Calculated properties

When L10 PdAu is calculated with PBE+SOC, the ⟨vF⟩ is 5.169 10⁵ m/s.
We ran HSEsol on As replacing C in rhombohedral Al₂CS (R3m, rhombohedral) (-2% biaxial strain in the (0001) plane (indexed on the ordered cell), 1 in 7) (remark: doubtful) and found that its net μ_spin per cell is 0.250 μ_B and its largest on-site spin moment is 0.005 μ_B.
We ran HSE06@PBE on the (11-20) surface of Ga3AlN4 (P3m1) (7.9 Å film) and found that its electron affinity (EA) is 3.43 eV.
When a nanosheet of rhombohedral tungsten dioxide (WO₂) (R3m, rhombohedral) (thickness 1 layer) is calculated with HSE06@PBE (remark: doubtful: the step to a band edge, which was taken from another method's bands, may not hold here), the calculated band gap is 2.29 eV.
When the (0 0 1) scheelite-type lead(II) molybdate surface (slab thickness = 6.2 Å) is calculated with r2SCAN+rVV10, the ionisation energy is 7.35 eV.
We ran r2SCAN on Ir substituting for Pt in PtCu3 (Pm-3m) (1 in 8) and found that its substitution energy is 1.21 eV.
We ran PBE on a thin (001)-oriented layer of PtGa (ca. 8 Å thick, outermost platinum exchanged for indium) (remark: doubtful) and found that its near-Fermi-level density of states (DOS, window half-width ≈ 0.2 eV) is 0.367 states/eV per atom.
Experimentally, bulk YPtSb (F-43m) has a band gap of 0.16 eV (high-temperature resistivity). When the (1 1 0) half-Heusler yttrium platinum antimonide surface (slab thickness = 4.6 Å) is calculated with HSE06, the calculated minimum direct energy gap is 0.526 eV.
We ran PBE on a neutral Ga-on-As antisite (next to 3 Al and 1 Ga) in trigonal Ga₂AlPAs₂ (P3m1, trigonal) (24-atom supercell) and found that its calculated gap between the highest occupied and lowest unoccupied levels is 0.000 eV.
In experiments on undoped HgGa2S4 (defect chalcopyrite, I-4), the band gap is 2.84 eV (298 K). When Si replacing Ga (site 1 of 2) in defect chalcopyrite mercury thiogallate (10% Si doping, +1% biaxial strain in the (001) plane) is calculated with PBEsol, the calculated largest energy gap near the Fermi level is 1.621 eV and the calculated gap between the highest occupied and lowest unoccupied levels is 0.000 eV.
We ran PBE on cubic Ta₃Pb (Pm-3n, cubic) (remark: doubtful) and found that its near-Fermi-level density of states (DOS, window half-width ≈ 0.4 eV) is 0.910 states/eV per atom.
We ran rSCAN on monoclinic AlIn₃BP₅ (Cm, monoclinic) (remark: doubtful: it includes the strain energy of another functional's geometry) and found that its enthalpy of mixing ΔH_mix from the Cm end members In₄BP₅ and Al₄BP₅ is 5.561 meV per atom.